Computed values

Experiment gives unstrained ZrB2 (P6/mmm) a volume of 10.18 Å³/atom (diffraction). When AlB2-type zirconium boride (space group P6/mmm) (under biaxial strain of +0.5% in the (10-10) plane) is calculated with optB86b-vdW, the volume is 10.3 Å³/atom. We ran DFT (PBEsol) on D022 titanium trialuminide (ε_[001] = +0.8%, uniaxial) and found that its volume is 15.7 Å³/atom. When ScInN2 (space group R3m) (at 5 GPa) is calculated with r2SCAN+rVV10, the electron effective mass is 0.22 m_e. Experimentally, Ag (Fm-3m) has an electron–phonon coupling constant of 0.13 (recommended thermodynamic lambda). We ran DFT (PBEsol) on Ag (space group Fm-3m) and found that its electron-phonon coupling constant λ is 0.122 and its electrons' mean free path at 300 K is 52.65 nm.